DFT results

| crystal | space group | case | functional | remark | result | experiment |
|---|---|---|---|---|---|---|
| BaC2N2Se2 | C2/c | - | evGW0@r2SCAN | - | theoretical smallest direct gap 6.242 eV | - |
| LuGaCO | R-3m | - | HSE06 | - | theoretical smallest direct gap 2.375 eV | - |
| trigonal Th2NPO | P3m1, no. 156 | - | HSE06 | - | theoretical smallest direct gap 2.183 eV | - |
| Cs2CdZnP2 | P-6m2 | - | LDA | doubtful: the gap is so narrow that the bands may be crossed or inverted | theoretical smallest direct gap 0.220 eV | - |
| tetragonal LaNbO4 | I41/a, no. 88 | +3% uniaxial deformation along [001], cell otherwise fixed | GW (G0W0@HSE06) | - | theoretical smallest direct gap 6.583 eV | LaNbO4 (C2/c): optical gap = 4.35 eV (from a fit that allows for excitons, at an unstated temperature, by diffuse reflectance, on a powder) |
| trigonal LaCuS2 | P3m1, no. 156 | sheared by +0.75% between the [0001] and [1-100] axes | HSE06 | - | theoretical smallest direct gap 3.034 eV; energy relative to the unstrained cell 0.077 meV/atom; shear stress 0.143 GPa | - |
| BN | F-43m | +4.5% shear strain between [110] and [001] | GFN1-xTB (tight binding) | - | theoretical smallest direct gap 8.847 eV | BN (hexagonal (h-BN), P63/mmc): smallest direct gap = 6.45 eV (film, doped, 300 K, photocurrent excitation spectroscopy) |
| CdSnF6 | P312 | - | HSE06 | - | theoretical smallest direct gap 6.441 eV | - |
| tetragonal Sr4SbPBr2 | I-4m2, no. 119 | at a pressure of 4 GPa | DD-PBE0 | - | theoretical smallest direct gap 1.635 eV | - |
| orthorhombic SbNbO4 | Cmc21, no. 36 | (001)-plane biaxial strain: +0.8% | PBEsol | - | theoretical smallest direct gap 2.353 eV | unstrained SbNbO4 (Pna21): band gap = 3.1 eV (powder) |
| rhombohedral Mg4SnSe2Te3 | R3m, no. 160 | (0001)-plane biaxial strain: -1% | HISS+SOC | - | theoretical smallest direct gap 1.799 eV; energy relative to the unstrained cell 1.647 meV/atom; mean in-plane stress, positive in tension -1.071 GPa | - |
| rhombohedral CdPbTe2 | R-3m, no. 166 | - | HSE06 | - | theoretical smallest direct gap 1.423 eV | - |
| rhombohedral RbSnAs | R3m, no. 160 | - | HSE06 | - | theoretical smallest direct gap 0.858 eV | - |
| rhombohedral GeBi2Te4 | R-3m, no. 166 | - | vdW-DF-cx | - | theoretical smallest direct gap 0.636 eV | band gap = 0.2 eV |
| rhombohedral ordered Mg0.8Zn0.2Te | R3m, no. 160 | - | HSE06 | - | theoretical smallest direct gap 2.514 eV | - |
| alpha-cristobalite SiO2 | - | +3% uniaxial deformation along [001], cell otherwise fixed | HSE06 | - | theoretical smallest direct gap 7.358 eV; energy relative to the unstrained cell 2.075 meV/atom; uniaxial stress, positive in tension 1.486 GPa | unstrained SiO2 (P42/mnm): optical gap = 8.75 eV (single crystal, 290 K, optical absorption threshold) |